{"compound": "CNb2P MAX phase", "method": "GGA-PBEsol", "near-Fermi-level density of states (DOS, window half-width ≈ 0.4 eV) [states/eV per atom]": 0.341}
{"compound": "monoclinic Al3AsInN2P", "space_group": "#6", "method": "GGA-PBE", "near-Fermi-level density of states (DOS, window half-width ≈ 0.4 eV) [states/eV per atom]": 0.092, "energy relative to the composition-weighted average of InAl3N2P2 and InAl3N2As2 in their Pm forms [meV/atom]": 3.028}
{"compound": "monoclinic AlAs2Ga2N", "space_group": "#6", "method": "GGA-PBEsol", "near-Fermi-level density of states (DOS, window half-width ≈ 0.4 eV) [states/eV per atom]": 0.107, "energy relative to the composition-weighted average of Ga2AlN3 and Ga2AlAs3 in their Pm forms [meV/atom]": 228.3}
{"compound": "Ag", "space_group": "C2/m", "method": "LAK", "near-Fermi-level density of states (DOS, window half-width ≈ 0.4 eV) [states/eV per atom]": 0.263}
{"compound": "rhombohedral ordered PdSi0.25Ge0.75", "space_group": "#146", "method": "GGA-PBE", "remark": "doubtful: the average over energy may be far from the value at the Fermi level itself, and can even change the other way", "near-Fermi-level density of states (DOS, window half-width ≈ 0.4 eV) [states/eV per atom]": 0.377}
{"compound": "trigonal N4Nb2TaTi", "space_group": "#156", "system": "neutral nitrogen vacancy (next to 3 Ta and 3 Ti), biaxial ε∥ = +1.5% on (0001), 32 atoms/cell", "method": "r²SCAN", "near-Fermi-level density of states (DOS, window half-width ≈ 0.4 eV) [states/eV per atom]": 0.338}
{"compound": "trigonal GaGe2SbTe5", "space_group": "#156", "system": "mercury atom occupying an antimony lattice site, 1/4 substitution", "method": "rev-vdW-DF2", "near-Fermi-level density of states (DOS, window half-width ≈ 0.4 eV) [states/eV per atom]": 0.367}
{"compound": "TaWSe4", "space_group": "P-6m2", "system": "Bi substituting for Se (next to 3 Ta), 25% Bi", "method": "PBE+D3(BJ)", "near-Fermi-level density of states (DOS, window half-width ≈ 0.4 eV) [states/eV per atom]": 0.226}
{"compound": "trigonal NbS3TeW", "space_group": "#156", "system": "neutral sulfur vacancy (site 2 of 3), 24 atoms per supercell", "method": "PBE+D3(BJ)", "near-Fermi-level density of states (DOS, window half-width ≈ 0.4 eV) [states/eV per atom]": 0.361}
{"compound": "monoclinic Ag4FO", "space_group": "#10", "method": "SCAN", "near-Fermi-level density of states (DOS, window half-width ≈ 0.4 eV) [states/eV per atom]": 0.241}
{"compound": "hexagonal CaCuP", "space_group": "#194", "system": "mercury atom occupying a copper lattice site, 1/8 substitution", "method": "GGA-PBEsol", "near-Fermi-level density of states (DOS, window half-width ≈ 0.4 eV) [states/eV per atom]": 0.300}
{"compound": "monoclinic MoP4Ta2W", "space_group": "#8", "method": "r2SCAN+rVV10", "near-Fermi-level density of states (DOS, window half-width ≈ 0.4 eV) [states/eV per atom]": 0.393}
{"compound": "vacancy-ordered double perovskite Cs2MoCl6", "space_group": "Fm-3m", "method": "GGA-PBEsol", "remark": "doubtful", "near-Fermi-level density of states (DOS, window half-width ≈ 0.4 eV) [states/eV per atom]": 0.415, "spin polarization around the Fermi energy [%]": 99.55}
{"compound": "NbWSSe3", "space_group": "P3m1", "method": "TPSS", "near-Fermi-level density of states (DOS, window half-width ≈ 0.4 eV) [states/eV per atom]": 0.388}
{"compound": "GaAl", "space_group": "R-3m", "method": "GGA-PBE", "remark": "doubtful", "near-Fermi-level density of states (DOS, window half-width ≈ 0.4 eV) [states/eV per atom]": 0.387}
{"compound": "trigonal S4Ta2Zn", "space_group": "#164", "method": "vdW-DF", "remark": "doubtful", "near-Fermi-level density of states (DOS, window half-width ≈ 0.4 eV) [states/eV per atom]": 0.156}
{"compound": "hexagonal SSeV", "space_group": "#187", "system": "neutral selenium vacancy (site 2 of 2), 36 atoms per supercell", "method": "DFT-LDA", "near-Fermi-level density of states (DOS, window half-width ≈ 0.4 eV) [states/eV per atom]": 0.621, "spin polarization around the Fermi energy [%]": -8.31, "net spin magnetic moment per cell [Bohr magnetons]": 6.188, "maximum spin magnetic moment on a single atom [Bohr magnetons]": 0.792}
{"compound": "hexagonal tantalum(IV) selenide", "space_group": "#194", "method": "r²SCAN", "remark": "doubtful", "near-Fermi-level density of states (DOS, window half-width ≈ 0.4 eV) [states/eV per atom]": 0.622}
{"compound": "rhombohedral AlAs2AuLi2", "space_group": "#160", "method": "r²SCAN", "near-Fermi-level density of states (DOS, window half-width ≈ 0.4 eV) [states/eV per atom]": 0.095}
{"compound": "tetragonal LaNiSi", "space_group": "#109", "system": "neutral silicon vacancy, 30 atoms per supercell", "method": "DFT-LDA", "near-Fermi-level density of states (DOS, window half-width ≈ 0.4 eV) [states/eV per atom]": 0.814}
{"compound": "trigonal ordered Si0.5Sn0.5", "space_group": "#156", "system": "neutral tin vacancy (next to 4 Sn), 24 atoms per supercell", "method": "r²SCAN", "near-Fermi-level density of states (DOS, window half-width ≈ 0.4 eV) [states/eV per atom]": 0.276}
{"compound": "Ni", "space_group": "Fm-3m", "method": "WC", "near-Fermi-level density of states (DOS, window half-width ≈ 0.4 eV) [states/eV per atom]": 1.530, "spin polarization around the Fermi energy [%]": -71.36, "maximum spin magnetic moment on a single atom [Bohr magnetons]": 0.705, "lab value": "ordered moment = 0.62 μB (for Ni, neutron scattering)"}
{"compound": "trigonal Hf4S2Se8Ti", "space_group": "#156", "system": "neutral titanium antisite on the hafnium site (site 1 of 4), 45 atoms per supercell", "method": "GGA-PBE", "remark": "doubtful", "near-Fermi-level density of states (DOS, window half-width ≈ 0.4 eV) [states/eV per atom]": 0.141}
{"compound": "Hf2Zr3NbN6", "space_group": "P2/m", "method": "GGA-PBEsol", "near-Fermi-level density of states (DOS, window half-width ≈ 0.4 eV) [states/eV per atom]": 0.328}
{"compound": "monoclinic ordered Sn0.2Si0.3Ge0.5", "space_group": "#8", "system": "antimony atom occupying a tin lattice site (site 2 of 2), 1/6 substitution", "method": "DFT-LDA", "near-Fermi-level density of states (DOS, window half-width ≈ 0.4 eV) [states/eV per atom]": 0.143}
{"compound": "monoclinic NiSi4Ti3", "space_group": "#6", "system": "germanium atom occupying a silicon lattice site (10-fold site), x_Ge = 12.5%", "method": "rev-vdW-DF2", "near-Fermi-level density of states (DOS, window half-width ≈ 0.4 eV) [states/eV per atom]": 0.523}
{"compound": "PdS2", "space_group": "Pbca", "method": "PBE+D3(BJ)", "remark": "doubtful", "near-Fermi-level density of states (DOS, window half-width ≈ 0.4 eV) [states/eV per atom]": 0.200}
{"compound": "tetragonal IrLaSi3", "space_group": "#107", "method": "optB86b-vdW", "near-Fermi-level density of states (DOS, window half-width ≈ 0.4 eV) [states/eV per atom]": 0.322}
{"compound": "tetragonal STaTe", "space_group": "#119", "system": "neutral sulfur vacancy, 24 atoms per supercell", "method": "r²SCAN", "remark": "doubtful", "near-Fermi-level density of states (DOS, window half-width ≈ 0.4 eV) [states/eV per atom]": 0.611}
{"compound": "γ-brass Au5Cd8", "method": "r²SCAN", "remark": "doubtful", "near-Fermi-level density of states (DOS, window half-width ≈ 0.4 eV) [states/eV per atom]": 0.206}
{"compound": "monoclinic As2GaIn3Sb2", "space_group": "#6", "method": "GGA-PBEsol", "near-Fermi-level density of states (DOS, window half-width ≈ 0.4 eV) [states/eV per atom]": 0.393}
{"compound": "monoclinic ordered W0.125Mo0.875N", "space_group": "#8", "system": "neutral molybdenum vacancy (site 3 of 5), 32 atoms per supercell", "method": "GGA-PBE", "near-Fermi-level density of states (DOS, window half-width ≈ 0.4 eV) [states/eV per atom]": 0.455}